DFT results

- Fe4Co2PtNi (C2/m), -1% biaxial strain in the (001) plane: EAM (force field) energy difference ΔE with respect to the unstrained lattice 2.335 meV atom⁻¹, mean in-plane stress σ∥ (positive = tensile) -3.340 GPa
- CoAg2Cu (Pmm2), at 9 GPa: r²SCAN net magnetization 0.46 μB/atom
- In3Sb3SeTe8 (Cm), +1.6% biaxial strain in the (001) plane, other dimensions held: PBE+D3(BJ) ⟨dNN⟩ 2.948 Å, shortest Se–neighbor distance in the first coordination shell 2.729 Å, maximum distance from Se to its first-shell neighbors 2.774 Å
- Ba2ZrMnO6 (P4/mmm): r²SCAN+rVV10 (remark: not the ground state) net magnetization 0.30 μB/atom
- Li3TaO4 (I4/mmm): SevenNet-0 (machine-learned potential) formation energy from the elements -2.48 eV per atom
- SnSiO4 (C2), -0.8% uniaxial strain along [010]: LDA electron effective mass m* 0.71 m0
- La2O3 (P6/mmm), P321 before optimization: GGA-PBE wavenumber of the lowest-lying optical phonon at the Brillouin zone centre (negative if imaginary) 61.72 1/cm, one-third of the trace of the high-frequency dielectric tensor 3.674; vs experimental value: La2O3 (P-3m1): electronic permittivity 4 (refractive index squared)
- WSe2, sheet, in-plane strain: +1%, biaxial: SevenNet-l3i5 (machine-learned potential) energy difference ΔE with respect to the unstrained lattice 2.769 meV atom⁻¹, average in-plane stress σ2D (+ tensile, − compressive) 1.361 N/m
- TiV2NbO8 (C2/m), (010) biaxial strain, ε = +1%: PET-OMat-S (machine-learned potential) volume per atom 11.2 Å³/atom
- delafossite CuAlO2 (R-3m), -1.6% biaxial strain in the (0001) plane: GGA-PBEsol (0001) out-of-plane strain 0.515 %
- NaBiTi2O6 (C2/m): GGA-PBE one-third of the trace of the high-frequency dielectric tensor 4.550, static refractive index n(0) averaged over directions 2.133; vs experimental value: Na0.5Bi0.5TiO3 (alloy, R3c): refractive index 2.346 (film, at 2066 nm, ellipsometry)
- CaSnO3 (Pm-3m), in the unit cell of SrSnO3: optB88-vdW bulk elastic modulus 118 GPa; vs experimental value: unstrained CaSnO3 (Pnma): bulk modulus 163 GPa
- TaMoN2 (P3m1): r²SCAN lattice parameter a 2.888 Å, c 11.54 Å, density ρ 12.14 g/cm³, ⟨dNN⟩ 2.186 Å, shortest Mo–neighbor distance in the first coordination shell 2.144 Å, maximum distance from Mo to its first-shell neighbors 2.235 Å
- ordered Zr0.75Ti0.25Se2 (Amm2): HSEsol calculated minimum direct band gap 1.436 eV
- Ba2SrZr3O9 (Cmmm): SevenNet-0 (machine-learned potential) volume per atom 15.2 Å³/atom
- Cs2SnBr3I3 (Fmm2), +4.5% shear strain between [001] and [010]: GGA-PBEsol (remark: doubtful: the gap is so narrow that the bands may be inverted) hole effective mass (harmonic mean over directions) 0.632 m0
- Co3Ni2Si10 (I4/mmm): r²SCAN density of states within about 0.4 eV of the Fermi energy 0.201 states/eV per atom
- rutile VO2 (P42/mnm): WC net magnetization 0.33 μB/atom
- BiScO3 (P4mm), P = 4 GPa: GGA-PBEsol calculated minimum direct band gap 2.290 eV
- K4SnS4 (P-43m), -0.75% biaxial strain in the (001) plane: PET-MAD-S 1.6 (machine-learned potential) energy difference ΔE with respect to the unstrained lattice 0.453 meV atom⁻¹, mean in-plane stress σ∥ (positive = tensile) -0.336 GPa
- CdBeSeTe (Pmm2): LDA wavenumber of the lowest-lying optical phonon at the Brillouin zone centre (negative if imaginary) 65.80 1/cm
- CoNiGeSi (Pmm2), uniaxial strain ∥ [001]: +1.6%: PET-OMat-S (machine-learned potential) (remark: doubtful: it relaxed to a cell whose proportions differ from the given one's by over 8%) energy difference ΔE with respect to the unstrained lattice 2.172 meV atom⁻¹, σ_uniaxial (tensile > 0) 3.674 GPa
- Hf2Au (I4/mmm), in the unit cell of Hf2Cu: GGA-PBEsol (remark: without LO-TO splitting) highest-frequency Γ mode without LO–TO splitting 193 1/cm
- IrCo3GeSi3 (R3), P = 7.5 GPa: PW91 calculated band gap Eg 0.00 eV